Computed values

At the vdW-DF3-opt2 level, orthorhombic Cu2CdSiSe2Te2 in No. 42 shows a ΔEf of -0.2 eV/atom.

According to hybrid DFT (HSE06), omega-titanium (-0.75% uniaxial strain along [0001]) has a V/N of 17 A^3/atom. As measured, unstrained Ti (P63/mmc) has a volume of 17.66 Å³/atom (diffraction).